Calculated properties

DFT (LDA) run on Sc3InAlN5 (space group R3m), +2.4% biaxial strain in the (0001) plane finished: volume = 11.0 Å3/atom
r2SCAN+rVV10 run on TaW3Se4Te4 (space group P3m1) finished: volume = 23.5 Å3/atom
PET-MAD-S 1.6+D3(BJ) (machine-learned potential) run on cubic cesium lead trifluoride finished: volume = 22.3 Å3/atom; vs measured: volume = 22.12 Å³/atom (diffraction)
TPSS run on beta-Sn (space group I41/amd), +1.5% biaxial strain in the (001) plane finished: volume = 28.1 Å3/atom; vs measured: unstrained Sn (I41/amd): volume = 27.05 Å³/atom (diffraction)